B2CS in I-42d by GGA-PBEsol (remark: doubtful) => static dielectric constant κ 9
HfZr2O3 in P-62c by GGA-PBEsol => isotropic aggregate VP 6.571 km/s, isotropic aggregate VS 3.773 km/s, Debye characteristic temperature from elastic data 538.3 K
ScRhAu2 in P4/mmm by optB88-vdW (remark: without LO-TO splitting) => highest phonon wavenumber at q = 0 (without LO–TO splitting) 214 1/cm
Zr4ZnGa in I422 by HSE => V/N 20 A^3/atom
Ta2CoNi3 in R-3m by GGA-PBEsol => V/N 12 A^3/atom
aluminium antimonide in P63/mmc, (0001) plane strained biaxially by -1% by MACE-MPA-0 (machine-learned potential) => V/N 24 A^3/atom [experiment: unstrained AlSb (F-43m): volume 28.86 Å³/atom (diffraction)]
ZrN in P-62m, +2.4% biaxial strain in the (0001) plane, other dimensions held by PET-OMAD-S (machine-learned potential) => min. optical phonon freq. at Γ (imag. as negative) 142.1 1/cm
LaZnGe in P4/nmm by GGA-PBEsol => DOS within ~0.2 eV of EF 0.990 states/eV per atom, unscreened plasma energy averaged over polarisation directions 3.514 eV, ωp (basal plane) 4.075 eV, ħω_p,c 1.958 eV, direction-averaged resistivity scaling figure of merit (ρ0λ) 13.79 10⁻¹⁶ Ω m², ρλ perpendicular to the c-axis 11.03 10⁻¹⁶ Ω m²
HfSn2PtS8 in C2/m by GGA-PBEsol => G_VRH 26.63 GPa, isotropic Young's modulus in the Voigt–Reuss–Hill (VRH) scheme 65.65 GPa, Poisson's ratio (Voigt–Reuss–Hill average) 0.233, isotropic aggregate VP 3.757 km/s, isotropic aggregate VS 2.217 km/s
cobalt digermanide in Pnnm by optPBE-vdW => formation energy from the elements 0.0 eV/atom
ordered Mo0.25W0.75N in Amm2 by GGA-PBEsol => Debye characteristic temperature from elastic data 537.2 K
ScRhPtPd in Pmmm by WC => DOS within ~0.2 eV of EF 1.022 states/eV per atom, average band velocity magnitude at EF 3.561 10⁵ m/s